Simulation summary

SiO2 (space group P1), (001) plane strained biaxially by +2%
functional: PET-MAD-S 1.6 (machine-learned potential)
energy relative to the unstrained cell: 4.353 meV/atom
mean in-plane stress, positive in tension: 2.095 GPa

InGa5P4 (space group R3m)
functional: RPBE
density of states within about 0.2 eV of the Fermi level: 0.068 states/eV per atom

Na2O (space group Pn-3m)
functional: DFT-PBE
volume: 22 Å³ per atom
expt.: Na2O (Fm-3m): volume 14.25 Å³/atom (diffraction)

Pb2BrI3 (space group P3m1)
functional: GW (G₀W₀@PBE)
theoretical band gap: 3.1 eV